Simulation summary

bcc molybdenum / LDA / lattice constant a 3.115 Å / crystal density 10.54 g cm⁻³ / avg. NN distance rNN 2.698 Å / minimum nearest-neighbour distance for Mo 2.698 Å [experiment: a = 3.147 Å (powder, 298 K, X-ray diffraction), density = 10.2 g/cm³ (bc cubic, 293 K)]
cubic cobalt(II,III) oxide, +5.4% shear strain between [001] and [110] / GGA-PBE / maximum site-projected spin moment 2.161 μB / strain energy Es 7.769 meV atom⁻¹ / τ 4.849 GPa [experiment: unstrained Co3O4 (Fd-3m): ordered moment = 3.25 μB (for Co, 4.2 K, Co2+ site)]
α-Sn [Fd-3m] / GFN1-xTB (tight binding) / empirically estimated Vickers hardness 2.704 GPa / longitudinal sound speed in the polycrystalline material 3.801 km/s / polycrystalline shear wave velocity 1.769 km/s / Debye temperature ΘD from the average sound velocity 182.3 K [experiment: Debye temperature = 210 K (gray); Sn (I41/amd): Vickers hardness = 0.05 GPa, longitudinal speed of sound = 3.32 km/s (298 K), transverse speed of sound = 1.67 km/s (298 K)]
magnesium metasilicate [C2/m], at 6 GPa / GGA-PBE / computed bandgap energy 4.70 eV [experiment: MgSiO3 (enstatite, Pbca) at ambient pressure: band gap = 8.8 eV (300 K, normal-incidence specular reflectance)]
niobium dioxide [C2/m], +0.75% biaxial strain in the (001) plane / GGA-PBE (remark: doubtful: the average over energy may be far from the value at the Fermi level itself, and can even change the other way) / density of states within about 0.4 eV of the Fermi energy 0.316 states/eV per atom
lead nickel tungstate [Fm3̄m], +1% uniaxial strain along [001] / MACE-MPA-0 (machine-learned potential) / strain energy Es 0.620 meV atom⁻¹ / longitudinal stress in uniaxial tension (+) or compression (−) 1.505 GPa
Heusler InMnNi₂, -2.4% biaxial strain in the (001) plane / GGA-PBE / computed bandgap energy 0.00 eV
SnSe2, sheet / LDA / ionization energy 6.12 eV
ZnCd₂NiMg₂ [F222], +2% uniaxial strain along [100] / r²SCAN / density of states within about 0.4 eV of the Fermi energy 0.284 states/eV per atom / strain energy Es 0.987 meV atom⁻¹ / longitudinal stress in uniaxial tension (+) or compression (−) 1.266 GPa
Cd₅S₂Se₂Te [I4̄m2] / GGA-PBEsol / c13 46.68 GPa / c33 62.10 GPa / c44 22.01 GPa
SnZrMg₄O₈ [P2/m], +4.5% biaxial strain in the (001) plane, other dimensions held / MACE-MPA-0+D3(BJ) (machine-learned potential) / strain energy Es 39.56 meV atom⁻¹ / half-trace of the in-plane stress tensor (compression negative) 9.813 GPa
HfPtSe3Te, sheet / LDA (remark: doubtful) / workfunction 4.66 eV
CoFe [R3̄m] / revTPSS / density of states within about 0.2 eV of the Fermi energy 0.972 states/eV per atom / Fermi-surface average of vF 3.015 10⁵ m/s / spin polarization ratio near the Fermi energy -68.05 % / maximum site-projected spin moment 2.589 μB [experiment: Fe0.5Co0.5 (alloy): ordered moment = 2.9 μB (for Fe, neutron diffraction)]
Mg2GeZnS4 [P4mm] / optB88-vdW / density of states within about 0.2 eV of the Fermi energy 0.049 states/eV per atom
K2NiF4-type ZrSr₂O₄ / r²SCAN (remark: doubtful) / electron effective mass m* 0.54 m₀
Al₃AsSb₂ [Imm2], -1% biaxial strain in the (001) plane / GGA-PBE (remark: doubtful) / ⟨ε∞⟩ 11.43
HgMgF₄ [Cmmm], +0.8% biaxial strain in the (100) plane / GGA-PBE (remark: without LO-TO splitting) / ω_max(Γ) 449 cm⁻¹
theophrastite (H₂NiO₂) / B3LYP / computed bandgap energy 4.58 eV [experiment: optical gap = 3.7 eV (approximate, p-type, discharged electrode material, optical absorption)]
KO3Br [R3m], +1.6% uniaxial strain along [1-100] / PBE0@PBE / computed minimum direct band gap 6.295 eV
ReVS2Se2 [P3m1] / GGA-PBEsol (remark: doubtful: it includes the strain energy of another functional's geometry) / formation enthalpy -0.57 eV/atom
NaFeGeO4 [P213] / PBE+U / formation enthalpy -1.96 eV/atom
AgLi₄F₅ [R3̄m] / PET-MAD-S 1.6 (machine-learned potential) / incompressibility 74 GPa
SnGe2O6 [P1], P1 order with 67% unlike pairs / HSE06 / computed bandgap energy 4.48 eV
ZnHgSeTe [R3m] / Stillinger-Weber (force field) / mean atomic volume 27.7 Å³ per atom
β-lead fluoride, +3% biaxial strain in the (111) plane, other dimensions held / GGA-PBEsol / computed bandgap energy 4.30 eV [experiment: unstrained PbF2 (cubic, Fm-3m): band gap = 5.0 eV]
AlBi₃O₆ [Imm2] / MACE-MPA-0 (machine-learned potential) (remark: without LO-TO splitting) / ω_max(Γ) 615 cm⁻¹
rock salt scandium nitride [Fm3̄m] / PET-MAD-S 1.6 (machine-learned potential) / formation enthalpy -2.23 eV/atom [experiment: formation enthalpy = -284.5 kJ/mol (single crystal, 298 K)]
Ga₃InO₆ [Cm], +3.6% biaxial strain in the (100) plane / vdW-DF-C09 (remark: doubtful) / directional harmonic mean hole mass ⟨1/mh*⟩⁻¹ 0.568 m₀
InTaO4 [Cmmm] / GGA-PBE / maximum first-shell In–neighbour separation r_max 2.272 Å
ScYN₂ [P4/mmm] / GGA-PBEsol / c44 141.2 GPa
AlInZnS₄ [I4̄] / PET-MAD-S 1.6+D3(BJ) (machine-learned potential) (remark: without LO-TO splitting) / ω_max(Γ) 449 cm⁻¹
sphalerite zinc selenide, -1.5% biaxial strain in the (001) plane / GGA-PBE (remark: without LO-TO splitting) / ω_max(Γ) 201 cm⁻¹ [experiment: unstrained ZnSe (zinc blende, F-43m): highest zone-centre phonon = 205 cm⁻¹ (powder, 300 K, Raman scattering)]